Simulation summary

## CaC2 (R-3m)
r²SCAN+rVV10 results
volume: 14 Å³/atom
measured: CaC2 (P-1): volume = 16.32 Å³/atom (diffraction)